GePbC₃ (No. 166) / rVV10 (remark: without LO-TO splitting) / top zone-centre optical mode 1070 1/cm
Hg₃S₂Se (No. 115) / PET-OMat-S (machine-learned potential) (remark: without LO-TO splitting) / top zone-centre optical mode 244 1/cm
KNaMg₂Ge₄O₁₀F₂ (No. 12) / DFT (PBEsol) (remark: without LO-TO splitting) / top zone-centre optical mode 876 1/cm
rock-salt ScSe (Fm-3m), +2% biaxial strain in the (001) plane / HSE12s (remark: without LO-TO splitting) / top zone-centre optical mode 261 1/cm
Ta₄CN (No. 12) / DFT (PBEsol) (remark: without LO-TO splitting) / top zone-centre optical mode 680 1/cm
In₂Al₂PBi₃ (No. 156), on the lattice of In2Al2PSb3 / PET-MAD-S 1.6 (machine-learned potential) (remark: without LO-TO splitting) / top zone-centre optical mode 435 1/cm
Pb₅SnS₄Se₂ (No. 164) / r2SCAN meta-GGA (remark: without LO-TO splitting) / top zone-centre optical mode 228 1/cm
alpha-Ga₂O₃, -3.6% biaxial strain in the (10-10) plane / DFT (PBEsol) (remark: without LO-TO splitting) / top zone-centre optical mode 732 1/cm [expt.: Ga2O3 (corundum, R-3c): highest zone-centre phonon 686.7 cm⁻¹ (film, Raman scattering)]
BiAg2GaS4 (I-4) / r2SCAN meta-GGA (remark: without LO-TO splitting) / top zone-centre optical mode 330 1/cm
NiSn (Pm-3m) / DFT-LDA (remark: without LO-TO splitting) / top zone-centre optical mode 132 1/cm
BaLaGa2Ge2 (P-3m1) / DFT (PBEsol) (remark: without LO-TO splitting) / top zone-centre optical mode 242 1/cm
MgCdSSe (No. 156), +3% biaxial strain in the (0001) plane, other dimensions held / DFT (PBEsol) (remark: without LO-TO splitting) / top zone-centre optical mode 307 1/cm